Computed values

When rock-salt sodium bromide (Fm-3m) (-2% uniaxial strain along [001]) is calculated with MACE-MPA-0 (machine-learned potential), the atomic volume is 27.3 Å^3/atom. In experiments on unstrained NaBr (Fm-3m), the volume is 26.65 Å³/atom (305 K, diffraction).
We ran DFT (PBEsol) on rock-salt CaS (Fm-3m) and found that its atomic volume is 22.4 Å^3/atom. Experiment gives it a volume of 23.03 Å³/atom (diffraction).
We ran PET-MAD-S 1.6 (machine-learned potential) on MgGeN2 (R3m) (+1.5% biaxial strain in the (0001) plane) and found that its atomic volume is 12.3 Å^3/atom.
When CsCl-type LiAg (Pm-3m) (-1% biaxial strain in the (110) plane) is calculated with PET-OMat-S (machine-learned potential), the atomic volume is 15.9 Å^3/atom. Experiment gives unstrained LiAg (Pm-3m) a volume of 15.90 Å³/atom (diffraction).